With LDA, we obtain for a sheet of Ge2PBr (-1% biaxial strain in its plane) an electron affinity of 4.54 eV.

Calculations on LiRhAl2 [Fm-3m] (+2% biaxial strain in the (001) plane) with r²SCAN (remark: without LO-TO splitting) yield a highest zone-center phonon frequency of 459 cm-1.

With PBE, we obtain for AgLi₂HF₂ [#164] (biaxial ε∥ = -1.5%, (0001) plane) a density of states within about 0.2 eV of the Fermi level of 0.062 states/eV per atom.

Calculations on strontium carbide-II [#15] with PBE yield a lowest optical phonon at the zone centre (negative if imaginary) of 52.36 cm⁻¹.

With GFN1-xTB (tight binding), we obtain for Ti₃ZrO₈ [#21] (+3% strain applied along the [001] axis) (remark: doubtful) a hole mass (harmonic mean over directions) of 2.401 m_e.

Calculations on Hf₄SO₇ [#1] with LDA yield a lattice constant a of 5.104 Å, a lattice constant b of 5.147 Å, a lattice constant c of 5.321 Å, a density of 10.33 g/cm³, a mean distance to the nearest neighbour of 2.085 Å and a shortest distance from Hf to its first shell of neighbours of 1.988 Å.

With optB88-vdW, we obtain for MoW₂TaS₈ [#156] a volume of 18.8 Å³/atom.

With PET-OMat-S (machine-learned potential), we obtain for a sheet of Ge4Te3S (+1.6% biaxial strain in its plane) an energy relative to the unstrained cell of 3.062 meV/atom and a mean in-plane stress, positive in tension of 0.632 N/m.

Calculations on Zr₄S₅Se₃ [#8] (with the lattice vectors of Sn₄S₅Se₃) with PBE yield a theoretical band gap of 0.27 eV.

With PBE, we obtain for rock-salt ZrN [Fm-3m] a volume of 12.1 Å³/atom. Measurements on ZrN (Fm-3m) find a volume of 11.99 Å³/atom (diffraction).

Calculations on Mo₂WTaS₈ [#156] with PBE+D3(BJ) (remark: doubtful) yield a density of states within about 0.4 eV of the Fermi level of 0.173 states/eV per atom.

Calculations on beta-sodium disulfide [#194] with PBE+D3(BJ) yield a hole mass (harmonic mean over directions) of 0.964 m_e.

With PBEsol, we obtain for FeB [Pnma] (no spin) a lattice constant a of 5.124 Å, a lattice constant b of 3.087 Å, a lattice constant c of 3.860 Å, a density of 7.251 g/cm³ and a mean distance to the nearest neighbour of 1.958 Å. As measured, FeB (Pnma) has a = 5.51, b = 2.95, c = 4.06 Å (powder, room-temperature XRD, on the paper's own axes). As measured, FeB (orthorhombic, Pnma) has a density of 6.73 g/cm³.

With r²SCAN, we obtain for InPN₂ [#59] a density of states within about 0.2 eV of the Fermi level of 0.130 states/eV per atom.

With PBEsol, we obtain for Ta₃CP₂ [#155] an elastic constant C33 of 444.7 GPa and an elastic constant C44 of 151.5 GPa.

With WC, we obtain for Cu₄Pt [#71] (biaxial ε∥ = +0.8%, (001) plane) a density of states within about 0.2 eV of the Fermi level of 0.350 states/eV per atom.

With EAM (force field), we obtain for Ni₄PdCoFe₂ [#12] a bulk modulus of 150 GPa.

Calculations on Zn₅MgSe₃Te₃ [#156] with r2SCAN+rVV10 yield a mean electron effective mass of 0.14 m_e.

With PBE, we obtain for Ni₅Pt [#10] (+0.75% strain applied along the [010] axis) a volume of 11.9 Å³/atom.

Calculations on YTiGe [P4/nmm] (-2.4% biaxial strain in the (001) plane) with PBEsol yield a density of states within about 0.2 eV of the Fermi level of 1.089 states/eV per atom, an energy relative to the unstrained cell of 16.05 meV/atom and a mean in-plane stress, positive in tension of -4.970 GPa.

With SevenNet-0 (machine-learned potential), we obtain for HgSbTe₂ [#187] a shear modulus (Hill average) of 5.11 GPa, a Young's modulus (Hill average) of 14.53 GPa and a Poisson's ratio (Hill average) of 0.423.

Calculations on MoWNb [#156] (pressure: 2 GPa) with r²SCAN yield a density of states within about 0.2 eV of the Fermi level of 0.460 states/eV per atom and a mean Fermi velocity of 8.095 10⁵ m/s.

Calculations on Ga₃InAs₂Sb₂ [#35] (biaxial ε∥ = +1%, (001) plane) with PBE yield a lowest optical phonon at the zone centre (negative if imaginary) of 50.75 cm⁻¹.

Calculations on Nb₃Zr₃C₂N₄ [#99] with PBE yield a volume of 11.6 Å³/atom.